DFT results

MgB2GeN4 (I-42m)
functional: SG4
calculated E_gap: 3.00 eV

Na2MgZnF6 (No. 146)
functional: evGW0@r2SCAN
calculated E_gap: 10.31 eV

Hf4GaO8 (No. 216), -0.5% biaxial strain in the (001) plane
functional: LDA
calculated E_gap: 0.00 eV

C23H25NO4 (No. 2), at 2 GPa
functional: HISS
calculated E_gap: 2.79 eV

post-perovskite Al2O3, at 3 GPa
functional: AM05
calculated E_gap: 4.72 eV
experiment: Al2O3 (phase not stated) at ambient pressure: band gap = 8.86 eV

Zr3S2Se4 (No. 156)
functional: HSE06+D3(BJ)
calculated E_gap: 1.02 eV

LiBSe2 (I-42d), -1.5% uniaxial strain along [001]
functional: DD-r2SCANH
calculated E_gap: 3.23 eV

Zr2TiS2Se4 (No. 156)
functional: r2SCAN+D3(BJ)
calculated E_gap: 0.16 eV

Ta2MoWSi2C6 (Cm), +2.4% biaxial strain in the (001) plane
functional: HISS
calculated E_gap: 0.00 eV

rhombohedral B13C2
functional: HISS
calculated E_gap: 0.00 eV

TiV2Ta3Ge3 (No. 38), +6.75% shear strain between [001] and [100]
functional: r2SCAN
calculated E_gap: 0.00 eV

ordered ScSi1.25Ge0.75 (No. 8)
functional: HSE06
calculated E_gap: 0.00 eV

Sr2Pt6Si (No. 12), +3% uniaxial strain along [100], other dimensions held
functional: HSE06
calculated E_gap: 0.00 eV

B2 PtTi (No. 221), at 16 GPa
functional: HSE06
calculated E_gap: 0.00 eV

SbOBr (P4/nmm)
functional: optB88-vdW
calculated E_gap: 1.46 eV

Zn2Sc3AlO8 (No. 166), on the lattice of Zn2Ga3AlO8
functional: revTPSS
calculated E_gap: 3.67 eV

Nb3Ru5Ir4 (Pmmm), on the lattice of Nb3Ru5Co4
functional: HSE06
calculated E_gap: 0.00 eV

Cs4In4Po3Te (No. 8)
functional: HSE06
calculated E_gap: 0.00 eV

CV2 (No. 164), -1.2% uniaxial strain along [0001]
functional: rMS-RPBEl
calculated E_gap: 0.00 eV
experiment: unstrained VC0.5 (alloy, orthorhombic, Pbcn): band gap = 0 eV (a metal, no gap)

Li2AlBSe4 (No. 82)
functional: r2SCAN0
calculated E_gap: 4.37 eV

In5Zn (No. 51), on the lattice of Mg5Zn
functional: HSE06
calculated E_gap: 0.00 eV

Hf4Ta4Ti7Mn (No. 215)
functional: HSE06
calculated E_gap: 0.00 eV

tetragonal zircon BiVO4 (No. 141), +2.25% uniaxial strain along [001]
functional: HSEsol
calculated E_gap: 3.75 eV

MnFe4Pd2Ni (P4/mmm), -1.2% uniaxial strain along [100]
functional: PBEsol
calculated E_gap: 0.00 eV

RePd6Au2 (No. 12), +1% biaxial strain in the (010) plane
functional: LDA
calculated E_gap: 0.00 eV

RbAsCl4 (No. 5)
functional: DSH
calculated E_gap: 5.82 eV

CrB2 (R-3m)
functional: HSE12s
calculated E_gap: 0.00 eV
experiment: CrB2 (P6/mmm): band gap = 0 eV (a metal, no gap)

CaOsPtSi2 (No. 119)
functional: r2SCAN+rVV10
calculated E_gap: 0.00 eV

TiSiO4 (No. 65)
functional: mBJ
calculated E_gap: 2.20 eV

La2Sb2O4I3Br (No. 107)
functional: HSE06+D3
calculated E_gap: 1.98 eV

Pt8Cu (No. 139), on the lattice of Rh8Cu
functional: HSE12
calculated E_gap: 0.00 eV

Rb2AuRhF6 (No. 225), on the lattice of Rb2AgRhF6
functional: r2SCAN
calculated E_gap: 1.23 eV